According to HSE06, RbSn2Br5 (I4/mcm, #140) has a calculated bandgap of 3.14 eV. In the lab, it shows an optical gap of 3.2 eV (powder, optical spectroscopy).

At the G₀W₀@r2SCAN level, α-GaF3 (structure relaxed at the r²SCAN level) shows a calculated Eg (direct) of 10.21 eV. As measured, it has a band gap of 9.8 eV.

At the PBE+D3 level, zvyagintsevite (Pd3Pb) shows a heat of formation of -0.31 eV/atom. Measurements on it find a formation enthalpy of -118.4 kJ/mol, or -0.3068 eV/atom (high-temperature direct synthesis calorimetry).

At the OFR2 level, Ga2SnGeS6 (Fdd2, #43) shows an a-axis lattice constant of 7.160 Å, a b-axis length of 45.067 Å and a length of lattice vector c of 11.730 Å. When Ga2SnGeS6 (Fdd2) is measured, a = 7.229, b = 45.366, c = 11.607 Å (298 K, diffraction, on the paper's own axes).

According to vdW-DF-cx, marcasite FeTe2 has an a-axis lattice constant of 5.205 Å, a b-axis length of 6.193 Å and a length of lattice vector c of 3.845 Å. In experiments on FeTe2 (Pnnm), a = 5.26 Å (ε, oP6, on the paper's own axes).

According to PBE, tetragonal Fe2B (I4/mcm) has a heat of formation of -0.31 eV/atom. As measured, it has a formation enthalpy of -71.13 kJ/mol, or -0.2457 eV/atom (298 K).

According to HSE06, fayalite (Fe2SiO4) has a calculated Eg (direct) of 3.21 eV.

At the PBE+D3 level, β-PbF2 shows a calculated Eg (direct) of 4.56 eV. As measured, PbF2 (Fm-3m) has a band gap of 5.84 eV (298 K, reflectance).

According to PBE, delafossite CuGaO2 (R-3m, #166) (remark: without LO-TO splitting) has a maximum zone-center phonon frequency (no LO-TO splitting) of 676 1/cm. Measurements on it find a highest zone-centre phonon of 729 cm⁻¹ (rhombohedral delafossite, Raman spectroscopy).

At the B3LYP level, α-BiFeO3 (remark: from a calculation that gave no moduli) shows an elastic tensor component C11 of 190 GPa, an elastic tensor component C12 of 88.7 GPa, an elastic tensor component C13 of 17.2 GPa, an elastic tensor component C33 of 121 GPa, an elastic tensor component C44 of 13.7 GPa and an elastic tensor component C66 of 50.7 GPa. As measured, it has a C11 of 215 GPa (by acoustic pump-probe spectroscopy, on a single crystal) and a C44 of 40 GPa (by acoustic pump-probe spectroscopy, on a single crystal).

At the PBE0 level, GdFeO3 (Pnma, #62) (remark: the highest of several in any direction) shows a zone-center LO phonon frequency of 644 1/cm.

According to CAM-B3LYP, Na3MoO4Cl (P4/nmm, #129) (structure relaxed at the r²SCAN level) has a calculated bandgap of 9.08 eV.

According to r2SCAN0, NaSc(SeO3)2 (Pnma, #62) (structure relaxed at the r²SCAN level) has a calculated Eg (direct) of 6.45 eV. In the lab, NaSc(SeO3)2 (Pnma) shows an optical gap of 5.5 eV (298 K, UV-vis diffuse reflectance).

At the revPBE+D3 level, monoclinic InNbO4 shows a calculated Eg (direct) of 3.37 eV.

At the HSE06 level, WCl4 (C2/m) shows a magnetization M of 0.00 Bohr magnetons per atom.

At the HSEsol level, filled skutterudite CeRu4P12 shows a Ce spin moment of 0.90 μB.

At the mBJ level, Ba2CuTeO6 (C2/m, #12) (structure relaxed at the r²SCAN level) shows a calculated bandgap of 2.45 eV.

According to PBE, kagome Fe3Sn2 has a vL of 4.71 km/s, a transverse speed of sound of 2.65 km/s and a TD of 346 K.

According to PBE+U, α-V2O5 (Pmmn, #59) has a mean atomic volume of 14.5 Å³/atom. Measurements on it find a volume of 12.80 Å³/atom (292 K, diffraction).

At the rev-vdW-DF2 level, Be4Si2O7(OH)2 (Cmc21) shows an a-axis lattice constant of 8.731 Å, a b-axis length of 15.207 Å and a length of lattice vector c of 4.584 Å. As measured, it has a = 8.713, b = 15.268, c = 4.568 Å (diffraction, on the paper's own axes).

At the revTPSS level, Ba3Ta2Se9 (P21/c, #14) shows an a-axis lattice constant of 7.336 Å, a b-axis length of 12.463 Å, a length of lattice vector c of 17.591 Å and an angle between the a and c axes of 97.10 °. As measured, it has a = 7.358, b = 12.374, c = 17.593 Å (monoclinic Ba3TM2Se9 type, 273 K, single-crystal XRD, on the paper's own axes).

According to r2SCAN+rVV10, KI (Fm-3m) has a G (polycrystalline average) of 7.17 GPa, an effective isotropic Young modulus Y of 18.4 GPa, a polycrystalline Poisson's ratio ν of 0.281, an elastic tensor component C11 of 36.0 GPa, an elastic tensor component C12 of 3.0 GPa and an elastic tensor component C13 of 3.0 GPa. As measured, KI (Fm-3m) has a shear modulus of 5.96 GPa (NaCl structure, polycrystal, 298 K, Voigt-Reuss-Hill average of single-crystal constants, from single-crystal elastic constants), a Young's modulus of 14 GPa, a Poisson's ratio of 0.29 (NaCl structure, polycrystal, 298 K, Voigt-Reuss-Hill average of single-crystal constants, from single-crystal elastic constants), a C11 of 27.1 GPa (cubic, single crystal, 300 K) and a C12 of 4.5 GPa (ultrasonic pulse technique).

According to LAK, CsYTe3O8 (R-3) has a heat of formation of -1.87 eV/atom.

According to optB86b-vdW, scheelite-type SrMoO4 (I41/a, #88) (remark: without LO-TO splitting) has a maximum zone-center phonon frequency (no LO-TO splitting) of 875 1/cm. In experiments on it, the highest zone-centre phonon is 887 cm⁻¹ (powder, Raman).

At the r2SCAN+D3 level, HoN (Fm-3m, #225) shows a heat of formation of -2.11 eV/atom. Experimentally, it has a formation enthalpy of -356 kJ/mol (rock salt).

At the HSEsol level, NiNb2O6 (Pbcn) shows an a-axis lattice constant of 13.941 Å, a b-axis length of 5.630 Å and a length of lattice vector c of 4.970 Å. In experiments on it, a = 14.023, b = 5.677, c = 5.018 Å (columbite, orthorhombic, 300 K, Pbcn setting, powder XRD, on the paper's own axes).

According to PBE0, CsTa3O6(SeO3)2 (P-3m1, #164) has an a-axis lattice constant of 5.541 Å and a length of lattice vector c of 10.862 Å. As measured, it has a = 5.515, c = 10.571 Å (293 K, diffraction).

At the vdW-DF-cx level, K3Ta2AsSe11 (Cc, #9) shows a mean atomic volume of 27.2 Å³/atom. Experimentally, it has a volume of 27.78 Å³/atom (diffraction).

At the BEEF-vdW, with its ensemble's spread level, A15 Nb3Sn shows a heat of formation of -0.15 eV/atom. In experiments on NbSn0.3333 (alloy, Pm-3n), the formation enthalpy is -21.59 kJ/mol (298 K, Knudsen effusion mass spectrometry at high temperature).

At the r2SCAN+D4 level, γ-CuBr (F-43m) shows a TO(Γ) frequency of 139 1/cm. In the lab, it shows a zone-centre TO phonon of 121 cm⁻¹ (zinc blende, 190 K, Raman).

According to PBE, orthorhombic IrSi has an a-axis lattice constant of 5.573 Å and a b-axis length of 3.278 Å. In the lab, IrSi (Pnma) shows a = 5.546 Å (powder, on the paper's own axes).

At the r2SCAN+D4 level, KAg2PS4 (I-42m, #121) shows an a-axis lattice constant of 6.624 Å and a length of lattice vector c of 8.101 Å. In the lab, KAg2PS4 (I-42m) shows a = 6.647, c = 8.169 Å (diffraction).